Simulation summary

HSE06 gives Rb2Cu2SSe in Amm2 a calculated bandgap of 2.67 eV.

MACE-MPA-0 (machine-learned potential) gives HgTe in F-43m (-4.5% biaxial strain in the (001) plane, other dimensions held) a lowest q = 0 optical phonon frequency ν_opt (minus sign if imaginary) of 117.3 1/cm.

PBEsol+DMFT predicts that RuPdAs in P4/nmm has a largest long-lived d-shell local moment in the paramagnetic state of 0.230 μ_B, a largest unscreened (instantaneous) d-shell local moment of 1.497 μ_B and a quasiparticle mass renormalisation of 1.202.

PBEsol predicts that Zn2HfSnO6 in R3 has a low-frequency dielectric constant of 17.8.

MACE-MPA-0 (machine-learned potential) predicts that SrSnHgO2Br2 in Cm has a Voigt–Reuss–Hill shear modulus of 13.48 GPa, an E_Hill of 35.28 GPa, a Hill-averaged Poisson ratio of 0.309, a longitudinal sound velocity v_l (polycrystalline) of 2.867 km/s, a speed of sound (shear waves, polycrystal) of 1.507 km/s and a Debye temperature Θ_D from the average sound velocity of 174.1 K.

r2SCAN predicts that Mg3HgO4 in P4/mmm has a cell volume per atom of 11.1 A^3/atom.

r2SCAN gives Ti2GaO in R3m (remark: without LO-TO splitting) a highest optical phonon frequency at Γ of 509 1/cm.

rVV10 predicts that rhombohedral double perovskite La2MnNiO6 has a cell volume per atom of 12.0 A^3/atom.

r2SCAN predicts that Ca3PbS4 in P4/mmm (at 4 GPa) has a relative volume change of -5.697 %.

Experiment gives Cs2PuCl6 (P-3m1) a formation enthalpy of -1950 kJ/mol, or -2.25 eV/atom (298 K, solution calorimetry in aqueous acid). r2SCAN predicts that Cs2PuCl6 in P-3m1 has a ΔE_f of -2.30 eV atom⁻¹.

r²SCAN+D3(BJ) gives Zn2HgSe2Te in Cm a ΔE_f of -0.50 eV atom⁻¹.

LDA gives CuSc2O in R3m a cell volume per atom of 13.6 A^3/atom.

MACE-MPA-0 (machine-learned potential) gives MnCoAl in P4/nmm a lowest q = 0 optical phonon frequency ν_opt (minus sign if imaginary) of 134.9 1/cm.

vdW-DF-cx gives In2ZnSiTe4 in I-42m a calculated bandgap of 0.00 eV.

HSE06+D3(BJ) predicts that C2Br4S2 in P21/c has a ΔE_f of 0.10 eV atom⁻¹.

r2SCAN predicts that Ti2CuAl5 in P4/mmm has a DOS within ~0.2 eV of E_F of 0.866 states/eV per atom.

SevenNet-0 (machine-learned potential) gives HfMoWC2 in R3m a lowest q = 0 optical phonon frequency ν_opt (minus sign if imaginary) of 78.00 1/cm.

SevenNet-l3i5 (machine-learned potential) predicts that LiSi2P3 in Imm2 (+0.75% shear strain between [001] and [100]) has a lowest q = 0 optical phonon frequency ν_opt (minus sign if imaginary) of 99.38 1/cm.

In the lab, SnO2 (phase not stated) shows a band gap of 3.5 eV (approximate value, undoped n-type). PBEsol predicts that SnO2 in I4/m has a calculated bandgap of 1.91 eV.

DD-r²SCANH predicts that Rb2ScGaBr6 in R-3 has a calculated lowest direct band-gap energy E_dir of 4.670 eV.

PET-OMAD-S+D3(BJ) (machine-learned potential) predicts that NaTlCaS2 in C2/m has a compression modulus of 43 GPa.

HSE06 predicts that antiperovskite Sr3SnO has a cell volume per atom of 27.3 A^3/atom.

HSEsol gives K3O4Br in I4/mmm a calculated bandgap of 0.00 eV.

r²SCAN+SOC predicts that Au3InSnBi in R3 (+3.6% shear strain between [11-20] and [1-100]) has a DOS within ~0.2 eV of E_F of 0.364 states/eV per atom.

r²SCAN+rVV10 gives Mn2CoIn in F-43m (-1.5% biaxial strain in the (111) plane, other dimensions held) (remark: not the ground state) a DOS within ~0.2 eV of E_F of 0.568 states/eV per atom, an average band velocity magnitude at E_F of 3.768 10⁵ m/s, a near-E_F spin polarization of -28.04 %, a highest spin moment of any atom of 3.722 μ_B, a strain energy per atom of 4.977 meV per atom and a mean biaxial stress (tension positive) of -4.536 GPa.

PBEsol0 predicts that CsTl2I3 in P-3m1 has a C33 of 18.75 GPa, a C44 of 12.02 GPa, a Hill-averaged Poisson ratio of 0.322, a longitudinal sound velocity v_l (polycrystalline) of 2.024 km/s, a speed of sound (shear waves, polycrystal) of 1.038 km/s and a Debye temperature Θ_D from the average sound velocity of 96.65 K.

HSE06 gives CrO in P42/mmc (remark: not the ground state; doubtful) a cell volume per atom of 12.3 A^3/atom.

r2SCAN gives Cr2Ta2C3 in C2/m (+2% biaxial strain in the (010) plane) a longest Cr–X distance (X = first-shell neighbor) of 2.005 Å and a relative change in the (010) interplanar spacing of -0.981 %.

PBEsol predicts that Mg2SiGeO6 in R3 has a compression modulus of 189 GPa.

r2SCAN predicts that K2PbSnAs2 in P3m1 (remark: without LO-TO splitting) has a highest optical phonon frequency at Γ of 209 1/cm.

BEEF-vdW predicts that V4NiZn in P4/mmm (remark: without LO-TO splitting) has a highest optical phonon frequency at Γ of 307 1/cm.

r²SCAN+rVV10 predicts that LaTaO4 in I41/amd has a calculated bandgap of 5.00 eV.